Formula, Space group, System, Theory, Remark, Result, measured
Pb₆IrO, No. 162, -, HSE06, -, cell volume per atom 26.5 Å³/atom, -
RhPdNi₂Ge₂, No. 99, +0.75% uniaxial strain along [100], PBEsol, -, density of states within about 0.2 eV of the Fermi energy 0.395 states/eV per atom; elastic strain energy 0.204 meV per atom; uniaxial stress (tension positive) 0.719 GPa, -
YAl6BN8, P3m1, -, HSE06, -, calculated smallest valence-to-conduction band gap at the same k-point 3.800 eV; directional harmonic mean hole mass ⟨1/m_h*⟩⁻¹ 1.163 m_0, -
BaLaP₂O₈, No. 164, -, PBEsol, -, formation energy per atom -2.71 eV/atom, -
Ti₉Hg₃CN₂, No. 164, -, HSE06, -, calculated energy gap 0.00 eV, -
MoCo₃, No. 139, -, RPA@PBEsol, doubtful: it includes the strain energy of another functional's geometry, formation energy per atom 0.11 eV/atom, "MoCo3 (P63/mmc): formation enthalpy -21.2 kJ/mol (298 K, solid-electrolyte emf data)"
NaAg₂PCl₆, No. 146, -, rev-vdW-DF2, -, cell volume per atom 28.2 Å³/atom, -
Nb₅Ga₂C₃, No. 166, -, SG4, -, cell volume per atom 13.5 Å³/atom, -